Simulation summary

With PBEsol, we obtain for BeCd₂STe₂ (I4̄m2, #119) a computed band gap of 0.93 eV. With B3LYP, we obtain for Ba₃Zn₂P₄ (C2/m, #12) a computed band gap of 0.75 eV. Experiment gives GaN (wurtzite, P63mc) a band gap of 3.4 eV (optical). Calculations on NaCl-type GaN with HSE06 yield a computed band gap of 1.88 eV. With SG4, we obtain for Hf2W3VC6 (P3m1) a computed band gap of 0.00 eV.